First-principles data

| compound | symmetry | case | theory | remark | result | measured |
|---|---|---|---|---|---|---|
| monoclinic SnPbSi2O8 | Pm, monoclinic | in the SnGeSi2O8 lattice | PBEsol | - | nearest-neighbor distance averaged over all atoms 1.824 Å; ⟨dNN⟩ (Pb site, 6-fold coordination) 2.065 Å | - |
| monoclinic Ga2B3N3P2 | Cm, monoclinic | in the Al2B3N3P2 lattice | PBE | - | electron effective mass 0.41 m_0 | - |
| cubic Sn5Ge3 | P-43m, cubic | (001) in-plane biaxial strain of +1.2% | MACE-MPA-0 (machine-learned potential) | - | V/N 30.7 A^3/atom | - |
| CuBr | - | sheet | PBE | - | nearest-neighbor distance averaged over all atoms 2.529 Å; height difference Δz between the highest and lowest atoms 3.236 Å; ⟨dNN⟩ (Br site, 4-fold coordination) 2.529 Å | - |
| trigonal Mg2Zn2S3Se | P3m1, trigonal | (10-10) in-plane biaxial strain of +2.4% | revPBE+SOC | - | electron effective mass 0.20 m_0 | - |
| Al4TeSe2S | P3m1 | - | HSE06 | - | calculated minimum direct band gap 2.138 eV | - |
| Ge2AsF | Pmn21 | - | PBE0@PBE | - | calculated E_gap 1.70 eV | - |
| Ta2W3Re | Cmm2 | - | MACE-MPA-0 (machine-learned potential) | - | V/N 16.6 A^3/atom | - |
| orthorhombic MgAgVO4 | Pnma, orthorhombic | - | r2SCAN | - | calculated band gap on the k-point mesh, which may exceed the true gap (0 if below 0.1 eV) 2.42 eV | - |
| trigonal InAlN2 | P3m1, trigonal | - | HSE06 | - | calculated minimum direct band gap 1.250 eV | Al0.5In0.5N (alloy, wurtzite, P63mc): optical gap 2.56 eV (film, sputtered on sapphire, degenerate n-type 10^20-10^21 cm-3, Burstein-Moss shifted) |
| zinc-blende GaSb | F-43m, cubic | (001) in-plane biaxial strain of +1% | PBE | - | V/N 30.3 A^3/atom | - |
| MgCdZnO3 | P3m1 | -2% biaxial strain in the (0001) plane | HSE06@PBE | - | calculated minimum direct band gap 2.748 eV | - |
| zinc-blende CdSe | F-43m | +2.25% shear strain between [001] and [110] | PET-OMat-S (machine-learned potential) | - | E_strain 1.013 meV/atom; shear stress component 0.489 GPa | - |
| orthorhombic Ba2ZrTiO6 | Amm2, orthorhombic | (100) in-plane biaxial strain of +2% | PBE | - | lowest zone-center optical phonon frequency (negative if imaginary) 72.27 cm⁻¹ | - |
| Heusler YCu2In | - | - | PBE+U | - | N(E) within ~0.2 eV of EF 0.357 states/eV per atom; average Fermi velocity 6.748 10⁵ m/s | - |
| orthorhombic WMoTiSi3 | Amm2, orthorhombic | - | TPSS | - | N(E) within ~0.2 eV of EF 0.158 states/eV per atom | - |
| tetragonal Sc3V3Tl2C2 | P-4m2, tetragonal | - | PBEsol | - | calculated E_gap 0.00 eV | - |
| tetragonal HfSiS | P4/nmm, tetragonal | under 6 GPa | PBEsol | - | V/N 15.6 A^3/atom | HfSiS (P4/nmm) at ambient pressure: volume 16.52 Å³/atom (diffraction) |
| trigonal Mo2S3Te | P3m1, trigonal | -4.5% biaxial (0001) strain at constant perpendicular cell length | PBE+D3(BJ) | - | E_strain 68.43 meV/atom; mean biaxial stress (tension positive) -14.10 GPa | - |
| rhombohedral K2TaNbO6 | R3m, rhombohedral | - | PBE | doubtful | hole eff. mass (directional harmonic avg.) 1.686 m_0 | - |
| monoclinic SnCSi | Cm, monoclinic | - | PET-OMat-S (machine-learned potential) | - | bulk elastic modulus 102 GPa | - |
| orthorhombic MgGeN2 | Pna2_1, orthorhombic | (001) in-plane biaxial strain of -0.75% | PBEsol | - | E_strain 1.489 meV/atom; mean biaxial stress (tension positive) -2.600 GPa | - |
| tetragonal Cs2AuO4 | I4/mmm, tetragonal | - | SevenNet-l3i5 (machine-learned potential) | - | lowest zone-center optical phonon frequency (negative if imaginary) -141.9 cm⁻¹ | - |
| rhombohedral Mn2AlNbS6 | R3, rhombohedral | - | PET-OMat-S (machine-learned potential) | without LO-TO splitting | highest-frequency Γ mode without LO–TO splitting 339 cm⁻¹ | - |